DFT results

formula	symmetry	case	theory	remark	result	experiment
Ag1 Cu1 Sn1	#139	Au substitutional on Cu, 25% Au	PBE+D3	-	density of states within about 0.4 eV of the Fermi energy 0.329 states/eV per atom	-
(11-20)-oriented Ca1 Cd2 P2 surface	#164	6.5 Å film	DFT (PBE)	-	electron affinity (EA) 4.03 eV	-
delafossite LaCuO2	-	neutral La antisite on the Cu site, 32-atom cell	HSE06 hybrid DFT	doubtful	net magnetic moment of the simulation cell (spin only) 0.500 Bohr magnetons; largest local magnetic moment (spin contribution) 0.035 Bohr magnetons	-
(110)-oriented Ir1 Ru1 surface	#123	3.8 Å film	DFT (PBE)	-	work function φ 5.26 eV	-
(010)-oriented Ge1 Si5 W3 surface	#42	13.8 Å film	DFT (PBE)	-	work function φ 4.36 eV	-
Co1 Fe3 Ni3 Pt5	#10	-	r2SCAN+rVV10	doubtful: it includes the strain energy of another functional's geometry	enthalpy of formation -0.26 eV atom⁻¹	-
Co1 K1 O2	#82	neutral O monovacancy, 32-atom cell	DFT (PBE)	-	net magnetic moment of the simulation cell (spin only) 0.070 Bohr magnetons; largest local magnetic moment (spin contribution) 2.214 Bohr magnetons	-
arsenolamprite (arsenic)	-	freestanding sheet, 1 layer	optB88-vdW	-	ionization potential 4.75 eV	-
Ge2 Hf1 Li2 Sr1	#189	neutral Ge antisite on the Li site, 36-atom cell	DFT (PBEsol)	-	calculated HOMO-LUMO energy gap ΔEHL 0.000 eV	-
Ba2 O6 Sn1 Zr1	#225	-	optB88-vdW	-	energy of mixing ΔE_mix (reference states: BaZrO3 and BaSnO3, both in space group Pm-3m) -27.64 meV/atom	-
C49 HfSi2	Cmcm	(001) surface, 5.5 Å film	PW91	doubtful: it includes the strain energy of another functional's geometry	surface energy per unit area 1.63 J/m²	-
cubic perovskite strontium metasilicate	-	Ga substitutional on Si, 1 in 8	DFT (PBEsol)	-	substitution energy 3.17 eV	-
(110)-oriented Li1 Na1 Se1 surface	#216	18.4 Å film	DFT-LDA	doubtful: the cells may differ in a second way, such as a distortion that only some of them made, so their differences needn't come from the stated change	ionization potential 4.47 eV	-
S1 Se5 Sn3	#156	-	r2SCAN+rVV10	-	calculated largest Eg near the Fermi energy 0.748 eV; calculated HOMO-LUMO energy gap ΔEHL 0.748 eV	S1 Se5 Sn3 (alloy, P-3m1): optical gap 1.41 eV (300 K, piezoreflectance)
C1 Ti1 Zr1	#160	-	DFT (PBEsol)	-	enthalpy of formation -0.67 eV atom⁻¹	-
C1 Si3	#115	neutral Si monovacancy (next to 2 C), 32-atom cell	BLYP	-	density of states within about 0.4 eV of the Fermi energy 0.200 states/eV per atom	-
Ge1 Sb2 Se4	-	freestanding sheet	DFT-LDA	doubtful	work function φ 5.09 eV	-
Mg2CdSe2S	Cmc21	-	r2SCAN meta-GGA	-	conduction-band effective mass 0.22 mₑ	-
defect chalcopyrite cadmium gallium sulfide	-	Br substitutional on S, 1 in 20	DFT (PBEsol)	-	unit cell dimension a 5.582 Å; c 10.26 Å; average nearest-neighbor distance at the 3-coordinate dopant site 2.648 Å; atomic volume change ΔΩ/Ω0 2.936 %	-
strontium carbonate (SrCO3)	#62	(110) slab, 5.6 Å film	DFT (PBE)	-	electron affinity (EA) 2.30 eV	-
WAs2	C2/m	(100) surface, 16.0 Å film	DFT (PBE)	-	avg. NN distance rNN 2.573 Å; slab thickness between the outermost nuclei 14.41 Å; shortest interatomic contact 2.472 Å	-
GaAlSb2	R3m	-	DFT-LDA	-	average volume per atom 28.3 Å³/atom	-
Hf2 Se4 Te2 Zr1	#12	-	r2SCAN+rVV10	-	calculated Eg 0.00 eV	-
Br1 P1 Zn2	#156	freestanding sheet, 1 layer	PBE+D3(BJ)	-	enthalpy of formation -0.34 eV atom⁻¹	-